Computed values

- trigonal ScCrWO6 in P321: PBE+U calculated lowest unoccupied minus highest occupied band energy on the Brillouin-zone sampling grid (can exceed the band gap, 0 if smaller than 0.1 eV) 2.15 eV
- orthorhombic Mn3Co3In2N2 in Pmmm: MACE-MPA-0 (machine-learned potential) softest optical mode frequency at q = 0 (negative if unstable) 88.53 cm⁻¹
- ordered W0.5Mo0.5Te2, isolated sheet, +1.2% biaxial strain in its plane: PET-MAD-S 1.6 (machine-learned potential) total energy per atom referenced to zero strain 3.260 meV atom⁻¹, mean normal membrane stress (tension positive) 1.181 N/m
- cubic PbTiO3 in Pm-3m, at 4 GPa: HSEsol calculated bandgap 2.68 eV
- rhombohedral KPd2O3 in R-3m: RPBE (remark: doubtful) directionally averaged hole effective mass (harmonic mean) 1.103 mₑ
- monoclinic ordered Ga0.125Al0.875P in Pm, -1% uniaxial strain along [010]: GFN1-xTB (tight binding) total energy per atom referenced to zero strain 0.691 meV atom⁻¹, uniaxial stress σ (positive in tension) -1.050 GPa
- monoclinic PdNi7Si8 in Pm, +1% biaxial strain in the (010) plane: PBE longest Si bond length in the first coordination shell 2.778 Å, out-of-plane strain normal to (010) -1.712 %
- Cu3Au-type PtNi3: PBEsol density ρ 13.20 g/cm³, nearest-neighbor distance averaged over all atoms 2.546 Å, a 3.601 Å, mean bond length between the Pt site and its 12 nearest neighbours 2.546 Å; vs measured: a = 3.646 Å (295 K)